Calculated properties

When trigonal Y2C (P-3m1, no. 164) is calculated with r2SCAN, the magnetic moment is 0.0 μB per atom.
When Ir4GaAl2 (I4/mmm) is calculated with r2SCAN, the shear modulus is 116 GPa and the Young's modulus is 302 GPa.
When monoclinic Mn2MgLi5N3S (Pc, no. 7) is calculated with r2SCAN, the volume is 12 Å³ per atom.
Measurements on MgSc2S4 (Fd-3m) find a volume of 21.43 Å³/atom (diffraction). When MgSc2S4 (Cmmm) is calculated with r2SCAN, the volume is 20 Å³ per atom.